Calculated properties

Compound & Symmetry & Case & experiment & Theory & Remark & Result \\
\hline
Hf2ZrS5Se & P3m1 & - & - & rev-vdW-DF2 & - & formation energy -1.66 eV per atom \\
Rb$_{3}$FeH$_{6}$ & Fm$\bar{3}$m & - & - & B1WC & - & volume 15.3 Å³ per atom \\
H4MnAs3NS6 & R3 & +2.25% biaxial strain in the (0001) plane, other dimensions held & - & PET-OMat-S (machine-learned potential) & - & energy relative to the unstrained cell 3.476 meV/atom; mean in-plane stress, positive in tension 1.215 GPa \\
TiMoN & I4$_{1}$md & +1% [110] uniaxial strain & - & PBEsol & - & density of states within about 0.2 eV of the Fermi level 0.819 states/eV per atom; energy relative to the unstrained cell 0.937 meV/atom; uniaxial stress, positive in tension 2.718 GPa \\
Ti2NbSb & Ama2 & -0.75% biaxial strain in the (001) plane & - & HSE06 & - & density of states within about 0.2 eV of the Fermi level 0.843 states/eV per atom \\
TiWAl$_{10}$ & P312 & - & - & r2SCAN & doubtful & volume 15.5 Å³ per atom \\
Mg2NiAl & P63/mmc & - & - & HSE06 & - & volume 16.6 Å³ per atom \\
Fr$_{9}$Bi$_{2}$Sb & Immm & -0.75% isotropic strain within the (010) plane & - & PET-MAD-S 1.6 (machine-learned potential) & doubtful: it relaxed to a cell whose proportions differ from the given one's by over 8% & volume 58.9 Å³ per atom \\
Bi$_{8}$TeSe$_{3}$S$_{2}$ & Pm & - & - & r2SCAN+D3(BJ) & - & lattice constant a 7.361 Å; lattice constant b 4.258 Å; lattice constant c 13.90 Å; density 8.138 g/cm³; mean distance to the nearest neighbour 2.932 Å; β of the conventional cell 100.3 ° \\
Hg$_{7}$Se$_{5}$Te$_{2}$ & R3m & +0.75% isotropic strain within the (0001) plane & - & r2SCAN & - & volume 31.6 Å³ per atom \\
C$_{18}$H$_{12}$Br$_{4}$ & P$\bar{1}$ & -1.2% isotropic strain within the (001) plane & - & HSE06+D3 & - & theoretical band gap 2.18 eV \\
CrCo2Sn & Fm-3m & on the lattice of CrRh2Sn & - & HSE06 & - & density of states within about 0.2 eV of the Fermi level 0.375 states/eV per atom; spin polarisation near the Fermi level 3.29 %; largest spin moment on one atom 3.677 μB \\
NbWS2Se2 & Pm & - & - & rev-vdW-DF2 & - & formation energy -0.88 eV per atom \\
Cd$_{7}$ZnS$_{7}$Se & R3m & - & - & r2SCAN & - & density 4.777 g/cm³; mean distance to the nearest neighbour 2.514 Å; lattice constant a 4.138 Å; lattice constant c 81.26 Å; mean distance from the Zn site to its 4 nearest neighbours 2.461 Å \\
Ti$_{2}$Co$_{3}$Si & P6$_{3}$/mmc & - & - & rMS-RPBEl & - & volume 12.1 Å³ per atom \\
La$_{2}$SSe$_{2}$ & C2/m & - & - & r2SCAN & doubtful & mean electron effective mass 0.64 electron masses \\
stishovite (SiO2) & P42/mnm & - & volume 7.77 Å³/atom (diffraction) & PET-MAD-S 1.6 (machine-learned potential) & - & volume 7.8 Å³ per atom \\
α2-Ti$_{3}$Al & - & +1% isotropic strain within the (11$\bar{2}$0) plane & unstrained Ti3Al (P63/mmc): volume 16.72 Å³/atom (300 K, diffraction) & MACE-MPA-0+D3(BJ) (machine-learned potential) & - & volume 16.1 Å³ per atom \\
VAu$_{3}$ & Pm$\bar{3}$m & cell parameters taken from VRh$_{3}$ & - & PBEsol+SOC & - & net magnetic moment 0.83 μB per atom \\
PdAu5Zn4 & Cmmm & - & - & r2SCAN+rVV10 & - & formation energy -0.27 eV per atom \\
Ba3Fe2CuO8 & Pmmm & - & - & HSE06 & - & theoretical band gap 0.00 eV \\
NaCdCO$_{3}$F & P$\bar{6}$m2 & - & - & r2SCAN+D4 & - & volume 13.0 Å³ per atom \\
KReF$_{6}$ & Fm$\bar{3}$m & +3% [110] uniaxial strain & - & PBEsol & - & net magnetic moment 0.25 μB per atom \\
HfTiMoPd & P4mm & +1.2% isotropic strain within the (001) plane & - & GAM & - & density of states within about 0.2 eV of the Fermi level 0.755 states/eV per atom; mean Fermi velocity 3.588 10⁵ m/s; energy relative to the unstrained cell 3.730 meV/atom; mean in-plane stress, positive in tension 3.347 GPa \\
HfSiO$_{4}$ & F$\bar{4}$3m & +1.2% [110] uniaxial strain & unstrained HfSiO4 (I41/amd): volume 10.73 Å³/atom (diffraction) & SCAN+rVV10 & - & volume 22.6 Å³ per atom \\
Hf2Ti2MoIr3 & I-4m2 & - & - & PBEsol & - & volume 15.9 Å³ per atom \\
Ba$_{4}$CuAuBi$_{2}$ & P4/mmm & - & - & PET-OMat-S (machine-learned potential) & - & shear modulus (Hill average) 12.90 GPa; Young's modulus (Hill average) 33.34 GPa; elastic constant C11 43.11 GPa; elastic constant C12 22.61 GPa; elastic constant C13 14.66 GPa; elastic constant C33 50.79 GPa \\
USiS & P4/nmm & - & density 8.42 g/cm³ (tetragonal, calculated from X-ray cell), a = 3.767, c = 8.285 Å (tetragonal) & PBEsol & - & density 9.179 g/cm³; mean distance to the nearest neighbour 2.645 Å; lattice constant a 3.712 Å; lattice constant c 7.831 Å; mean distance from the Si site to its 4 nearest neighbours 2.624 Å \\
Hf$_{4}$C$_{2}$AsS & P$\bar{6}$m2 & - & - & revTPSS & - & theoretical band gap 0.00 eV \\
GaIn3N2Sb2 & Pm & - & - & rev-vdW-DF2 & - & formation energy 0.03 eV per atom \\
ZrV$_{2}$C$_{2}$ & Immm & - & - & PBEsol & - & lowest optical phonon at the zone centre (negative if imaginary) 187.5 cm⁻¹ \\
Mg$_{2}$Hg$_{2}$ZnTe$_{5}$ & I$\bar{4}$m2 & +1% isotropic strain within the (001) plane & - & r2SCAN & - & hole mass (harmonic mean over directions) 0.248 m_e; energy relative to the unstrained cell 0.825 meV/atom; mean in-plane stress, positive in tension 0.417 GPa \\